Simulation summary

Crystal  Space group  Case  Functional  Remark  Result  experiment
B19 TiPd  -  -  r²SCAN  -  cell length a 4.561 Å; unit-cell parameter b 2.778 Å; lattice parameter c 4.875 Å; D_calc 8.297 g/cc; mean NN distance 2.722 Å; minimum distance from Pd to its nearest neighbors 2.722 Å  a = 4.55 Å (powder, X-ray diffraction, on the paper's own axes)
strontium thioaluminate  I422  -  HISS  -  bulk modulus B 40 GPa  -
SrH2PbO2Br2  Cm  -  HSE03  -  V/N 20.0 A^3/atom  -
Al4BAs3Bi2  R3m  -  r2SCAN+D3(BJ)-ATM  -  V/N 24.3 A^3/atom  -
Mg2Zn3Se4Te  Imm2  -  r²SCAN  without LO-TO splitting  highest optical phonon frequency at Γ 333 cm⁻¹  -
SrIr2Ge2  I4/mmm  -  HSE06  -  DOS within ~0.2 eV of EF 0.201 states/eV per atom  -
Ta5NbSi4  P4/m  -  r²SCAN  -  theoretical electronic band gap 0.00 eV  -
Ba2SrAs2O8  R-3m  -  HSE06  -  theoretical electronic band gap 6.26 eV  -
MgCdSi2P4  I-4  -1.2% biaxial strain in the (001) plane  LDA  -  strain energy per atom 1.799 meV atom⁻¹; average in-plane stress (σxx + σyy)/2 (tensile > 0) -1.198 GPa  -
Nb4ZnGeC2  P-6m2  -  r²SCAN  -  V/N 14.5 A^3/atom  -
Cd2PbSTe2  P3m1  -  r²SCAN  -  E_f -0.50 eV atom⁻¹  -
W3N  P6322  -  HSEsol  -  lowest Γ-point phonon frequency excluding acoustic modes (imaginary reported as negative) 112.9 cm⁻¹  -
In6P5N  C222  -  r²SCAN  -  D_calc 4.998 g/cc; mean NN distance 2.410 Å; cell length a 5.763 Å; unit-cell parameter b 17.18 Å; lattice parameter c 5.758 Å; ⟨dNN⟩ (N site, 4-fold coordination) 2.232 Å  -
HfZr3F8  R3m  -  r2SCAN+D3(BJ)  -  hole effective mass (harmonic mean over directions) 1.005 mₑ  -
TaAu2Al  P6_3/mmc  -  PET-OMat-S (machine-learned potential)  without LO-TO splitting  highest optical phonon frequency at Γ 276 cm⁻¹  -
Cu2ZnO4  I4_1/amd  -  r2SCAN+D4  -  E_f -0.92 eV atom⁻¹  -